Computed values

Compound  Symmetry  Functional  Remark  Result  lab value
Sr₂GeTeSe₃  Ama2, #40  r²SCAN  -  formation energy from the elements -1.41 eV/atom  -
Zr2Nb5  I4/mmm  linear response in PBEsol  -  EPC constant λ 1.42  -
HgSrO₂  R3̄m, #166  r²SCAN  without LO-TO splitting  ω_max(Γ) 656 cm-1  -
Na3BP2  P21/c  r²SCAN+rVV10  -  atomic volume 22.5 Å³ per atom  volume = 23.12 Å³/atom (diffraction)
Pd₂Mg₅Ca  Amm2, #38  r²SCAN  -  total magnetic moment per atom 0.00 Bohr magnetons per atom  -
In₉Pd₂Rh₅La  Amm2, #38  r²SCAN  -  ρ 9.65 g/cm3; signed distance to the hull of all other phases (positive above) 56 meV per atom; cohesion energy 4.12 eV/atom; DOS(EF) 0.45 per eV per atom  -
AlLaSi₂  P3̄m1, #164  r²SCAN  -  ρ(300 K) for 8 nm × 8 nm wire from r2SCAN 35.1 μΩ-cm  -
LaPdH3  Pm-3m  r²SCAN  -  ρ 7.29 g/cm3; signed distance to the hull of all other phases (positive above) 67 meV per atom; cohesion energy 3.57 eV/atom; DOS(EF) 0.28 per eV per atom  -
AgGaSiTe4  I-4  at 0 K, r²SCAN+rVV10  -  largest clamped electro-optic coefficient 6.66 pm/V; largest product of refractive index cubed and clamped Pockels coefficient 178.4 pm/V; maximum clamped electro-optic figure of merit n³r/ε (ε along the field) 16.33 pm/V  -
BaTeI  P21/c  r²SCAN+rVV10  -  atomic volume 39.3 Å³ per atom  -
Ti₂CsO₃F₃  F4̄3m, #216  HSE  -  high-frequency dielectric constant ε∞ 3.04; lowest zone-centre optical mode frequency 45 cm-1; wavenumber of the highest vibrational mode at the Brillouin zone center with TO–LO splitting 906 cm-1  -
SrB₄O₇  Pmn2₁, #31  r²SCAN  -  highest hole effective mass in any crystal direction 11.62 m_0; separation ΔE between the top valence band and the next lower band at the hole band edge 0.10 eV; closest approach in energy of the next band to the lowest conduction band in the vicinity of the CBM 0.27 eV; closest approach in energy of the top valence band to the next lower band around the VBM 0.00 eV; splitting between the spin-up and spin-down conduction band minima 0.00 eV; energy separation between the VBM and the opposite-spin valence band edge 0.00 eV  -